Computed values

Crystal & Symmetry & Case & Functional & Computed VBM–CBM gap [eV] & expt. \\
\hline
InAlO3 & R32 & +3% uniaxial strain along [1-100] & HSE06@PBE & 4.0 & - \\
wurtzite magnesium telluride & - & started as Cmc21 & HSE06@PBE & 3.1 & band gap 3.49 eV (β, wurtzite, direct) \\
CaAgP & P-62m & - & PBEsol+D3(BJ) & 0.0 & - \\
WMoS4 & P-6m2, No. 187 & +0.5% biaxial strain in the (0001) plane & GW (G0W0@LDA) & 1.3 & unstrained WMoS4 (alloy, P63/mmc): band gap 1.4 eV (photoluminescence at ambient conditions) \\
cubic Li3Bi & Fm-3m & -1.5% uniaxial strain along [111] & DFT (r2SCAN) & 0.7 & unstrained Li3Bi (Fm-3m): band gap 0.7 eV (thermal gap) \\
lead-tin yellow type I (Pb2SnO4) & P4_2/mbc, No. 135 & -1.2% biaxial strain in the (100) plane & PBEsol0 & 3.8 & - \\
Hf2Se3Te & P2_1/m, No. 11 & - & PBE0 & 0.0 & - \\
W2SeTe3 & P3m1 & - & GLLB-SC & 1.1 & - \\
AgMoO3 & Pm-3m, No. 221 & on the lattice of AgNbO3 & DFT (PBEsol) & 0.0 & - \\
Na5InSe2S2 & P2_1, No. 4 & +1% uniaxial strain along [001] & PBE0@PBE & 3.4 & - \\
zirconium silicon sulfide (ZrSiS) & P4/nmm, No. 129 & +0.8% biaxial strain in the (110) plane & DFT (r2SCAN) & 0.0 & unstrained ZrSiS (tetragonal layered, P4/nmm): band gap 0 eV (metallic, no gap) \\
CGT (CrGeTe3) & - & two-dimensional structure, +2.4% biaxial strain in its plane & DFT (PBEsol) & 0.5 & - \\
wolframite-type scandium tantalate & P2/c, No. 13 & -0.5% uniaxial strain along [100] & rev-vdW-DF2 & 4.0 & - \\
tetragonal silicon disulfide & I-42d, No. 122 & -1.5% uniaxial strain along [100] & HSEsol & 3.9 & - \\
VPtSSe3 & P3m1 & - & DFT (PBEsol) & 0.0 & - \\
arsenic selenide (As2Se3) & - & two-dimensional structure, on the lattice of Sb2Se3 & rSCAN & 0.4 & - \\